DFT results

Task: estimate the WC result for Ir4MgO8 in R3m, rhombohedral.
Answer: N(E) within ~0.4 eV of E_F 0.579 states/eV per atom

Task: estimate the optB88-vdW result for IrNbSi in Pnma, orthorhombic.
Answer: N(E) within ~0.4 eV of E_F 0.431 states/eV per atom

Task: estimate the GGA-PBEsol result for Al2FeLa3O9 in P4/mmm, tetragonal (-3% biaxial strain in the (001) plane, other dimensions held).
Answer: N(E) within ~0.4 eV of E_F 0.155 states/eV per atom, near-E_F spin polarization -51.40 % and direction-averaged in-plane stress σ_ip (positive for tension) -18.10 GPa

Task: estimate the GGA-PBEsol result for simple cubic Sn.
Answer: N(E) within ~0.4 eV of E_F 0.553 states/eV per atom

Task: estimate the r2SCAN meta-GGA result for NbHf2TiO8 in P2, monoclinic (remark: doubtful: the average over energy may be far from the value at the Fermi level itself, and can even change the other way).
Answer: N(E) within ~0.4 eV of E_F 0.230 states/eV per atom and near-E_F spin polarization 81.35 %

Q: What does DFT-LDA give for oxyvanite (V3O5) (-3% biaxial strain in the (001) plane)?
A: The N(E) within ~0.4 eV of E_F is 0.734 states/eV per atom, the near-E_F spin polarization is 48.86 % and the maximum local spin moment is 1.282 Bohr magnetons.
Measurements on unstrained V3O5 (P2/c) find an ordered moment of 0.67 μB (for V, 1.5 K, neutron powder diffraction).

Q: What does revTPSS give for PdGe2 in Cmce, orthorhombic?
A: The N(E) within ~0.4 eV of E_F is 0.347 states/eV per atom.

Task: estimate the PBE+D3(BJ) result for As2PCl in P3m1, trigonal (on the lattice of As2PBr).
Answer: N(E) within ~0.4 eV of E_F 0.378 states/eV per atom

Q: What does GGA-PBE give for SnHfTe4 in Imma, orthorhombic?
A: The N(E) within ~0.4 eV of E_F is 0.475 states/eV per atom.

Task: estimate the r2SCAN meta-GGA result for PdPt3Ti4Si8 in Pm, monoclinic.
Answer: N(E) within ~0.4 eV of E_F 0.504 states/eV per atom

Task: estimate the GGA-PBE result for ZrNbGe2O8 in P-4m2, tetragonal (at 4.5 GPa) (remark: doubtful).
Answer: N(E) within ~0.4 eV of E_F 0.175 states/eV per atom

Q: What does GGA-PBE give for Sn4S3Se3Te2 in Pm, monoclinic (on the lattice of Pt4S3Se3Te2)?
A: The N(E) within ~0.4 eV of E_F is 0.278 states/eV per atom.

Task: estimate the optB86b-vdW result for Li4Ga4S3Se5 in P3m1 (on the lattice of In4Ga4S3Se5).
Answer: N(E) within ~0.4 eV of E_F 0.307 states/eV per atom

Q: What does PBE+D3(BJ) give for V2W2S3Se5 in Pm, monoclinic (remark: doubtful)?
A: The N(E) within ~0.4 eV of E_F is 0.487 states/eV per atom.

Q: What does RPBE give for NbSi5C3Ge3 in P3m1?
A: The N(E) within ~0.4 eV of E_F is 0.292 states/eV per atom.

Q: What does GGA-PBE give for FePt3 in P4/mmm, tetragonal (+2.4% biaxial strain in the (001) plane)?
A: The N(E) within ~0.4 eV of E_F is 0.987 states/eV per atom, the maximum local spin moment is 3.312 Bohr magnetons, the elastic strain energy is 12.68 meV/atom and the direction-averaged in-plane stress σ_ip (positive for tension) is 5.183 GPa.
When unstrained FePt3 (phase not stated) is measured, the ordered moment is 3.3 μB (for Fe).

Q: What does GGA-PBE give for Mn2Ti Laves phase (-2.4% biaxial strain in the (0001) plane)?
A: The N(E) within ~0.4 eV of E_F is 1.225 states/eV per atom, the near-E_F spin polarization is 4.01 %, the maximum local spin moment is 0.693 Bohr magnetons, the elastic strain energy is 16.20 meV/atom and the direction-averaged in-plane stress σ_ip (positive for tension) is -8.811 GPa.

Q: What does GGA-PBEsol give for WHf2SiO8 in P3m1?
A: The N(E) within ~0.4 eV of E_F is 0.373 states/eV per atom.

Q: What does GGA-PBEsol give for Ta3Nb3C2N4 in P-3m1?
A: The N(E) within ~0.4 eV of E_F is 0.408 states/eV per atom.

Task: estimate the WC result for CoFe5B6 in Amm2, orthorhombic (+2.4% biaxial strain in the (100) plane).
Answer: N(E) within ~0.4 eV of E_F 0.712 states/eV per atom, near-E_F spin polarization -41.21 % and maximum local spin moment 1.649 Bohr magnetons

Q: What does rev-vdW-DF2 give for Sn4PtTe10 in P-3m1 (at 8 GPa)?
A: The N(E) within ~0.4 eV of E_F is 0.484 states/eV per atom.

Q: What does GGA-PBEsol give for V3Al3N8 in P-6, hexagonal (-1.6% uniaxial strain along [1-100]) (remark: doubtful)?
A: The N(E) within ~0.4 eV of E_F is 0.163 states/eV per atom.

Q: What does GGA-PBEsol give for HgCs2GeBr6 in P4/mmm, tetragonal (-3% biaxial strain in the (001) plane, other dimensions held)?
A: The N(E) within ~0.4 eV of E_F is 0.072 states/eV per atom, the elastic strain energy is 14.86 meV/atom and the direction-averaged in-plane stress σ_ip (positive for tension) is -2.567 GPa.

Q: What does DFT-LDA give for Co6MgP4 in P-6m2, hexagonal (+2% uniaxial strain along [0001], other dimensions held)?
A: The N(E) within ~0.4 eV of E_F is 0.602 states/eV per atom.

Q: What does GGA-PBEsol give for Au4In7Sb in Amm2 (-3% uniaxial strain along [010]) (remark: doubtful)?
A: The N(E) within ~0.4 eV of E_F is 0.323 states/eV per atom.

Task: estimate the vdW-DF-cx result for IrWO4 in Pmmm, orthorhombic (+0.5% uniaxial strain along [100]).
Answer: N(E) within ~0.4 eV of E_F 0.476 states/eV per atom

Q: What does r2SCAN meta-GGA give for AgCo6W3Nb3 in Cm, monoclinic (+6.75% shear strain between [010] and [001])?
A: The N(E) within ~0.4 eV of E_F is 1.016 states/eV per atom, the elastic strain energy is 18.82 meV/atom and the shear stress is 6.533 GPa.

Task: estimate the GGA-PBE result for FeSnGe in Ima2, orthorhombic (spins alternating (100) planes) (remark: doubtful).
Answer: N(E) within ~0.4 eV of E_F 0.971 states/eV per atom

Task: estimate the DFT-LDA result for PrCd3 in R-3m, rhombohedral (+1% biaxial strain in the (0001) plane) (remark: doubtful).
Answer: N(E) within ~0.4 eV of E_F 2.311 states/eV per atom

Task: estimate the r2SCAN meta-GGA result for HfZr4NbN6 in Cm.
Answer: N(E) within ~0.4 eV of E_F 0.340 states/eV per atom

Task: estimate the GGA-PBEsol result for Ti2WHf3N6 in C2/m, monoclinic (on the lattice of Hf3ZrTi2N6).
Answer: N(E) within ~0.4 eV of E_F 0.441 states/eV per atom

Q: What does DFT-LDA give for Sn4Cu3Ag7Pd2 in Pm, monoclinic (-3.6% uniaxial strain along [001])?
A: The N(E) within ~0.4 eV of E_F is 0.311 states/eV per atom.